Computed values

strontium monosilicide (Pnma) by PET-OMat-S (machine-learned potential) => heat of formation -0.46 eV atom⁻¹; vs lab value: SrSi (Cmcm): formation enthalpy -103.4 kJ/mol, or -0.5358 eV/atom (powder, 298 K, Knudsen effusion mass spectrometry and weight loss)
TiMoSi4 (F222) by r²SCAN => heat of formation -0.48 eV atom⁻¹
nickel disilicide (P4/mmm) by SCAN (remark: doubtful: it includes the strain energy of another functional's geometry) => heat of formation -0.15 eV atom⁻¹; vs lab value: NiSi2 (Fm-3m): formation enthalpy -87.7 kJ/mol
ZrSn2S6 (C2/m) by BEEF-vdW => heat of formation -0.80 eV atom⁻¹
C4F12P2 (P-1) by r²SCAN+D4 (remark: doubtful: it includes the strain energy of another functional's geometry) => heat of formation -1.49 eV atom⁻¹
Mg4MnSe2Te3 (Imm2) by r²SCAN+rVV10 (remark: not the ground state; doubtful: it includes the strain energy of another functional's geometry) => heat of formation -1.08 eV atom⁻¹
TaZnGe2 (P4/nmm) by HSE06 => heat of formation -0.03 eV atom⁻¹
Zr6AgGa (Pm-3) by HSE06 (remark: doubtful: it includes the strain energy of another functional's geometry) => heat of formation -0.15 eV atom⁻¹
KRbPdH2 (Cmcm) by MACE-MPA-0 (machine-learned potential) => heat of formation -0.26 eV atom⁻¹
NbMo2Ir (Ama2) by PET-OMAD-S (machine-learned potential) => heat of formation -0.21 eV atom⁻¹
MnC2N2S2 (P-1) by LDA (remark: doubtful: it includes the strain energy of another functional's geometry) => heat of formation 0.10 eV atom⁻¹
Mg3ZnGe2O8 (R-3m) by GGA-PBEsol => heat of formation -2.19 eV atom⁻¹
titanium(IV) oxide-B by AM05 => heat of formation -3.15 eV atom⁻¹; vs lab value: TiO2 (phase not stated): formation enthalpy -3.246 eV/atom (298.15 K)
SrMgAl2Ge2 (P-3m1) by GGA-PBEsol => heat of formation -0.31 eV atom⁻¹
PbCd3Se2Te2 (Amm2) by rSCAN (remark: doubtful: it includes the strain energy of another functional's geometry) => heat of formation -0.56 eV atom⁻¹
Rb2NaTa3O9 (P-3m1) by LDA => heat of formation -2.98 eV atom⁻¹
MgRhZn (Imma) by LDA => heat of formation -0.41 eV atom⁻¹
BaCdH2O2F2 (Pm) by GGA-PBEsol => heat of formation -2.04 eV atom⁻¹
CaLuLiS3 (C2/m) by WC (remark: doubtful: it includes the strain energy of another functional's geometry) => heat of formation -2.07 eV atom⁻¹
Rb3HCl2 (P-3m1) by r²SCAN => heat of formation -1.56 eV atom⁻¹
Rb2FeBr4 (I4/mmm) by HSE06 (remark: not the ground state) => heat of formation -1.56 eV atom⁻¹
TiSn2S3Se3 (P3m1) by TM (remark: doubtful: it includes the strain energy of another functional's geometry) => heat of formation -0.74 eV atom⁻¹
Sr2Co2GaGe (P4mm) by GGA-PBEsol => heat of formation -0.33 eV atom⁻¹
oxovanadium(V) phosphate (P4/nmm) by RPA@r²SCAN => heat of formation -2.30 eV atom⁻¹; vs lab value: VPO5 (phase not stated): formation enthalpy -1658.5 kJ/mol (298 K)
MnFe2Rh (I4/mmm) by r²SCAN (remark: doubtful: it relaxed to a cell whose proportions differ from the given one's by over 8%) => heat of formation -0.02 eV atom⁻¹
BeZnSnSiAs4 (I-4) by LDA (remark: doubtful: it includes the strain energy of another functional's geometry) => heat of formation -0.15 eV atom⁻¹
Y3Sc2In2N7 (R-3m) by PET-MAD-S 1.6 (machine-learned potential) => heat of formation -1.45 eV atom⁻¹
Sr5CdO6 (C2/m) by PBEsol+D3 (remark: doubtful: it includes the strain energy of another functional's geometry) => heat of formation -2.56 eV atom⁻¹
HfGaSi (Imma) by PET-OMat-S (machine-learned potential) => heat of formation -0.19 eV atom⁻¹
SbBiTeSe2 (Cm) by r²SCAN+rVV10 (remark: doubtful: it includes the strain energy of another functional's geometry) => heat of formation -0.28 eV atom⁻¹
Ru4As6BiP (Cm) by GGA-PBEsol => heat of formation -0.34 eV atom⁻¹
CdSiPAs (I2_12_12_1) by MACE-MPA-0 (machine-learned potential) => heat of formation -0.17 eV atom⁻¹